HSE run on ordered PtS0.25Se1.25Te0.5 in P1, neutral Se_Pt defect (site 4 of 4), 24-atom cell finished: density of states within about 0.4 eV of the Fermi level = 0.172 states/eV per atom
LAK run on Sc3Ru2Au in P4/mmm finished: density of states within about 0.4 eV of the Fermi level = 0.379 states/eV per atom
GGA-PBEsol run on L12 AuCu3 in Pm-3m, Mg_Cu defect, 1 in 24 (remark: doubtful) finished: density of states within about 0.4 eV of the Fermi level = 0.303 states/eV per atom
r2SCAN-L run on Nb3Si2 in P4/mbm, Ge_Si defect, 1 in 12 finished: density of states within about 0.4 eV of the Fermi level = 0.575 states/eV per atom
GGA-PBEsol run on Sr3Ni4Sb4 in I-42m, neutral V_Ni defect, 33-atom cell finished: density of states within about 0.4 eV of the Fermi level = 0.663 states/eV per atom
r²SCAN run on Na2LiAu3 in P63/mmc, Mg substituting for Na, 1 in 12 finished: density of states within about 0.4 eV of the Fermi level = 0.255 states/eV per atom
HSE run on W3GaAl3Ge2 in C2, In_Al defect (next to 3 Ga, 2 Ge and 5 W), 1 in 9 finished: density of states within about 0.4 eV of the Fermi level = 0.238 states/eV per atom
HSE run on BaPt2As2 in I4/mmm, neutral V_As defect (4-fold site), 30-atom cell finished: density of states within about 0.4 eV of the Fermi level = 0.285 states/eV per atom
MS-B86bl run on Ni5Ge3 in P6_3/mcm finished: density of states within about 0.4 eV of the Fermi level = 0.395 states/eV per atom
r2SCAN+SOC run on BaPtBi in P-6m2, K_Ba defect, 1 in 8 finished: density of states within about 0.4 eV of the Fermi level = 0.602 states/eV per atom
r²SCAN run on V6PdSb in Pm-3, Au_Pd defect, 1 in 4 finished: density of states within about 0.4 eV of the Fermi level = 1.031 states/eV per atom, spin polarisation near the Fermi level = -4.69 %, net spin moment of the cell = 12.7 μB, largest spin moment on one atom = 0.468 μB
GGA-PBEsol run on BaIrP in P2_13, Se_P defect, 1 in 8 finished: density of states within about 0.4 eV of the Fermi level = 0.275 states/eV per atom
HSE run on Mg6GaAl in P4/mmm finished: density of states within about 0.4 eV of the Fermi level = 0.363 states/eV per atom
r2SCAN+rVV10 run on InNiO3 in Pnma finished: density of states within about 0.4 eV of the Fermi level = 0.147 states/eV per atom, spin polarisation near the Fermi level = 99.01 %, largest spin moment on one atom = 0.964 μB
HSE run on Sc3Ir2Co in P-3m1 finished: density of states within about 0.4 eV of the Fermi level = 0.280 states/eV per atom, largest spin moment on one atom = 1.608 μB
r2SCAN-L run on ordered Ba0.75Sr0.25TaIr in I4mm finished: density of states within about 0.4 eV of the Fermi level = 0.847 states/eV per atom
SOGGA run on beta-NiMn, Cu_Mn defect, 1 in 16 finished: density of states within about 0.4 eV of the Fermi level = 0.704 states/eV per atom, spin polarisation near the Fermi level = -40.01 %, net spin moment of the cell = 65.99 μB, largest spin moment on one atom = 3.496 μB
GGA-PBEsol run on LaPd4Sn2 in P4_2/mnm finished: density of states within about 0.4 eV of the Fermi level = 0.576 states/eV per atom, shear modulus (Hill average) = 37.96 GPa, Young's modulus (Hill average) = 103.5 GPa, elastic constant C11 = 141.8 GPa, elastic constant C12 = 109.1 GPa, elastic constant C13 = 115.7 GPa
WC run on PtNi2Cu3Al6 in I4mm, In substituting for Al (next to 6 Al, 2 Cu, 4 Ni and 2 Pt), 16.7% In finished: density of states within about 0.4 eV of the Fermi level = 0.281 states/eV per atom
r2SCAN+SOC run on Ta2Mo3 in R-3m, neutral V_Ta defect, 35-atom cell finished: density of states within about 0.4 eV of the Fermi level = 0.616 states/eV per atom
HSE run on La5Si2Te in Fmmm, neutral V_Te defect, 32-atom cell finished: density of states within about 0.4 eV of the Fermi level = 0.870 states/eV per atom
r²SCAN run on Co3B in I-42m finished: density of states within about 0.4 eV of the Fermi level = 0.737 states/eV per atom, spin polarisation near the Fermi level = -52.77 %, largest spin moment on one atom = 1.719 μB [measured: Co3B (Pnma): ordered moment 1.116 μB (for Co, saturation magnetization)]
LDA run on W2Ru3Co3 in P-6m2, neutral V_Co defect, 24-atom cell finished: density of states within about 0.4 eV of the Fermi level = 1.028 states/eV per atom
r2SCAN+SOC run on MoRh6Sn in P4/mmm finished: density of states within about 0.4 eV of the Fermi level = 0.669 states/eV per atom
GGA-PBEsol run on TiAu2 in I4/mmm, Zr_Au defect, 1 in 18 finished: density of states within about 0.4 eV of the Fermi level = 0.776 states/eV per atom, spin polarisation near the Fermi level = 8.70 %, net spin moment of the cell = 1.787 μB, largest spin moment on one atom = 0.626 μB
HSE run on CoNi5 in Cmmm, Au_Ni defect (site 2 of 3), 1 in 30 (remark: doubtful: the cells may be in different spin or electronic states, so their differences needn't come from the stated change) finished: density of states within about 0.4 eV of the Fermi level = 0.336 states/eV per atom, spin polarisation near the Fermi level = -37.94 %, net spin moment of the cell = 34.41 μB, largest spin moment on one atom = 2.246 μB
BLYP run on Nb4W2Mo3 in P-3m1, Sc_Nb defect (14-fold site), 1 in 16 (remark: doubtful: the average over energy may be far from the value at the Fermi level itself, and can even change the other way) finished: density of states within about 0.4 eV of the Fermi level = 0.657 states/eV per atom
GGA-PBEsol run on CuIn in P63/mmc (remark: doubtful) finished: density of states within about 0.4 eV of the Fermi level = 0.384 states/eV per atom
GGA-PBEsol run on Au2Ag12In5 in C2/m finished: density of states within about 0.4 eV of the Fermi level = 0.270 states/eV per atom
r²SCAN run on La4PtSeS2 in P2/m, Br substituting for S (site 1 of 2), 1 in 8 finished: density of states within about 0.4 eV of the Fermi level = 0.645 states/eV per atom
LDA run on RhCo3Ni2Al6 in Fmmm finished: density of states within about 0.4 eV of the Fermi level = 0.560 states/eV per atom, largest spin moment on one atom = 0.001 μB
GAM run on Pt3Al in I4/mcm, Pd_Al defect, 12.5% Pd finished: density of states within about 0.4 eV of the Fermi level = 0.842 states/eV per atom